DFT results

At the vdW-DF3-opt2 level, Pb4Cd2O4BrCl3 (space group P1) (biaxially strained by -0.75% in the (010) plane) shows a computed direct gap E_g,dir of 2.505 eV. At the HSE06 hybrid DFT level, RbLi3S2 (space group C2/m) (biaxially strained by +1.5% in the (100) plane) shows a computed direct gap E_g,dir of 4.121 eV, an E_strained − E_unstrained of 1.147 meV/atom and a mean in-plane stress σ_∥ (positive = tensile) of 0.700 GPa. According to TPSSh, RbKCuP (space group P21/m) has a computed direct gap E_g,dir of 1.789 eV. According to HSE06 hybrid DFT, Zn2Sb2O7 (space group C2/m) (under uniaxial strain of +2.4% in the [001] direction, other dimensions fixed) has a computed direct gap E_g,dir of 3.455 eV, an E_strained − E_unstrained of 1.866 meV/atom and an axial stress under uniaxial loading (tensile positive) of 1.978 GPa. At the HSE06+D3(BJ) level, C2H6Zn (space group P21/c) (under 0.5 GPa pressure) shows a computed direct gap E_g,dir of 5.653 eV. At the GFN1-xTB (tight binding) level, W2MoS2Se4 (space group P3m1) (remark: doubtful: it relaxed to a cell whose proportions differ from the given one's by over 8%) shows a computed direct gap E_g,dir of 1.180 eV. At the HSE06+D3(BJ) level, Nb2Re2S7Te (space group Pm) shows a computed direct gap E_g,dir of 1.677 eV. According to HSE06 hybrid DFT, RbCdInI4Br2 (space group C2) (biaxially strained by -1.5% in the (001) plane) has a computed direct gap E_g,dir of 3.064 eV, an E_strained − E_unstrained of 1.864 meV/atom and a mean in-plane stress σ_∥ (positive = tensile) of -0.402 GPa. According to HSE06 hybrid DFT, Pb3Sn2SeTe4 (space group Imm2) has a computed direct gap E_g,dir of 0.597 eV. According to HSE06 hybrid DFT, CaMgTi4O10 (space group Amm2) (+1% uniaxial strain along [001], other dimensions held) has a computed direct gap E_g,dir of 4.700 eV and a m_h* (harmonic average over directions) of 2.072 m₀. When unstrained CaAl2S4 (Fddd) is measured, the band gap is 4.63 eV (single crystal, 300 K, optical energy gap). At the evGW0@r2SCAN level, CaAl2S4 (space group I422) (+1.6% uniaxial strain along [100], other dimensions held) (remark: doubtful: the step to a band edge, which was taken from another method's bands, may not hold here) shows a computed direct gap E_g,dir of 5.705 eV. At the HSE06+D3(BJ) level, P4Te3S3 (space group Cm) (in the unit cell of As4Te3S3) (remark: doubtful: a control may not isolate what it is meant to, or may not be quite as described) shows a computed direct gap E_g,dir of 1.109 eV.